Computed values

r²SCAN run on In₂Au₄BiSb [Amm2], -1.6% uniaxial strain along [010] finished: electronic DOS in a window of about ±0.4 eV centered on the Fermi energy = 0.367 states/eV per atom, uniaxial stress σ (positive in tension) = -0.758 GPa
SevenNet-0 (machine-learned potential) run on Bi2O2Te [I4/mmm] finished: Hill-averaged shear modulus GH = 30.52 GPa, E_Hill = 79.10 GPa, elastic stiffness c11 = 112.9 GPa, elastic stiffness c12 = 65.38 GPa, elastic stiffness c13 = 40.63 GPa, elastic stiffness c33 = 80.57 GPa
r²SCAN run on SnTe [I41md] finished: volumetric mass density = 6.183 g/cm^3, nearest-neighbor distance averaged over all atoms = 3.218 Å, a = 4.181 Å, c-axis length = 15.13 Å, Sn-site bond length averaged over the 6 nearest neighbours = 3.235 Å [lab value: SnTe (Fm-3m): density 6.48 g/cm³]
DD-r2SCANH run on Pb₂HfSnO₆ [P4/mmm] finished: calculated Eg = 4.02 eV
GGA-PBEsol run on BaYCo₂O₅ [P4/mmm], spins alternating (001) planes finished: magnetization M = 0.00 Bohr magnetons per atom
MACE-MPA-0 (machine-learned potential) run on BaCrF₆ [Fm3̄m] finished: atomic volume = 23.2 Å3/atom [lab value: BaCrF6 (R-3m): volume 13.83 Å³/atom (diffraction)]
HSE run on K₄Ta₃NbO₁₂ [Im3̄m], +2% biaxial strain in the (111) plane finished: calculated Eg = 3.15 eV
vdW-DF3-opt1 run on Li2TeCl6 [P-31m], P-31m order with 67% unlike pairs finished: atomic volume = 22.6 Å3/atom